Simulation summary

formula & space group & case & functional & result & lab value \\
\hline
BrClHfS₂ & P1 & - & PET-MAD-S 1.6+D3(BJ) (machine-learned potential) & shear modulus (VRH average) 14.11 GPa; aggregate Young's modulus Y (VRH) 35.01 GPa; highest phonon frequency at q = 0 for the cell used in the calculation 537.5 cm-1; mixing energy relative to HfS₂Br₂ and HfS₂Cl₂ in the P1̄ structure 3.985 meV atom⁻¹; isotropic Poisson ratio (VRH) 0.240 & - \\
cubic HgTe & F4̄3m & (001)-plane biaxial strain: +1.2% & WC & E(ε) − E(0) 1.110 meV atom⁻¹; mean in-plane stress σ∥ (positive = tensile) 0.460 GPa & - \\
Ba2N2Cl & C2/c & - & PBEsol & heat of formation -1.4 eV/atom & - \\
B2 AlRu & Pm3̄m & - & r2SCAN & a 2.982 Å; mass density 8.016 g/cm3; mean nearest-neighbour distance 2.583 Å & a = 2.992 Å (quoted from Fleischer et al.), density = 7.87 g/cm³ (CsCl type (B2), theoretical density) \\
Ni2HfGe2 & I4/mmm & - & MACE-MPA-0 (machine-learned potential) & V/N 15 Å³ per atom & - \\
In4SnS3 & I4/mmm & - & HSE06 & V/N 23 Å³ per atom & - \\
β-Al₂O₅Ti & Cmcm & uniaxially strained by +2.4% along [010], zero transverse strain & r2SCAN+D3(BJ)-ATM & average electronic part of the relative permittivity 3.867; polarization-averaged long-wavelength refractive index 1.966 & unstrained Al2O5Ti (orthorhombic, Cmcm): refractive index = 1.98 (at 589 nm, least principal value) \\
HfSi₂TaW₂ & Fmm2 & - & PBEsol & V/N 15 Å³ per atom & - \\